Calculated properties

HSE06@PBE gives an atomically thin sheet of Li2ReCl6 (R-3, #148) (1L) a computed band-gap energy of 2.9 eV.
PBEsol gives GeHf3Si2N8 (Pm) a computed band-gap energy of 2.1 eV.
Experimentally, Cu (fcc, Fm-3m) has a work function of 4.44 eV (He I UPS). PBEsol+D3(BJ) predicts that the (10-11) surface of hcp Cu (P63/mmc) (7.9 Å film) has a work function of 4.7 eV.
PBE gives a (001)-oriented ramsdellite MnO2 surface (Pnma, #62) (film thickness 6.9 Å) (remark: not the ground state) an E_vac − E_VBM of 6.7 eV.
r2SCAN gives a (010)-oriented Ag3In2BiO6 surface (C2/m, #12) (film thickness 10.2 Å) an E_vac − E_VBM of 5.2 eV.
PBE predicts that an atomically thin sheet of HfSn2STe2Se3 has a mean density of states in a window of roughly ±0.4 eV centred on EF of 0.211 states/eV per atom.
PBE+D3(BJ) predicts that As substituting for Se (site 7 of 7) in Ti4SSe7 (Pm) (1 in 28) has a lattice parameter a of 5.980 Å, a b of 3.450 Å, a length of lattice vector c of 12.17 Å, an average nearest-neighbor distance at the 3-coordinate dopant site of 2.533 Å and a lattice volume change on a per-atom basis of 0.622 %.
PET-OMAD-S (machine-learned potential) gives P substituting for Se in Pb3SnSeTe3 (P4/mmm) (1 in 4) an energy of substitution of 1.3 eV.
PBEsol gives Cd substituting for Al (site 1 of 2) in AlF3 (Cmcm) (1 in 6) (remark: doubtful) an energy of substitution of 9.0 eV.
PBE gives a neutral vacant nitrogen site (VN) (site 5 of 8) in GeSi5N8 (Pm, #6) (28 atoms/cell) (remark: doubtful) a total spin moment ms of the cell of 0.498 Bohr magnetons and a max. atomic spin moment ms of 0.090 Bohr magnetons.
PBEsol gives a (100)-oriented Ta3Ga2 surface (P4/mbm, #127) (film thickness 6.9 Å) a mean nearest-neighbour distance of 2.608 Å, a separation of the film's two opposite outermost atomic planes of 5.659 Å and a shortest interatomic distance of 2.572 Å.
SevenNet-0 (machine-learned potential) gives the (11-20) surface of MgZnSe2 (R3m) (6.2 Å film) an E_surf of 0.4 J m-2.
PBEsol gives a (10-10)-oriented GaInN2 surface (R-3m, #166) (film thickness 5.4 Å) an E_surf of 1.5 J m-2.
PBE gives a neutral H vacancy (next to 4 Ti) in ZrTiH2 (P-4m2) (32-atom cell, from the pure elements) an E_form of 0.9 eV.
HSE06@PBE predicts that AlTaO4 (Cmc21, #36) has a computed band-gap energy of 5.1 eV.
r²SCAN+rVV10 predicts that Sb4Se3Te3 (P2/m, #10) has a cell volume per atom of 30 Å³ per atom.
PBEsol predicts that Ca4I5Br3 (Cm, #8) has an energy relative to the composition-weighted average of CaBr2 and CaI2 in their Pnnm forms of 8.620 meV/atom.
PBEsol predicts that simple cubic Ge has a mean density of states in a window of roughly ±0.4 eV centred on EF of 0.460 states/eV per atom.
In the lab, the (001) surface of NaCl (Fm-3m) shows a surface energy of 0.3 J/m² ((001) face, extrapolated to 0 K, cleavage or contact angle). PBE predicts that a (001)-oriented NaCl surface (film thickness 14.0 Å) has an E_surf of 0.1 J m-2.
PBE predicts that a sheet of MoPBr has a computed max. energy gap near EF of 0.231 eV and a computed electronic gap between occupied and empty levels of 0.231 eV.
rev-vdW-DF2 gives bismuth at the tin position (BiSn) (next to 4 Ge) in Sn2Ge5Si (R3m, #160) (Bi doping level: 25%) a mean density of states in a window of roughly ±0.4 eV centred on EF of 0.230 states/eV per atom.
PBEsol gives a neutral vacant scandium site (VSc) in CdSc2O4 (Fd-3m, #227) (28-atom supercell, referenced to the pure elements) an E_form of 13.5 eV.
PBE predicts that a neutral vacant magnesium site (VMg) in MgZnO2 (R-3m, #166) (28-atom supercell, referenced to the pure elements) has an E_form of 7.0 eV.
PBE gives a neutral C interstitial in Be12Pt (I4/mmm) (52-atom cell) a maximum atomic displacement in the host lattice of 0.533 Å.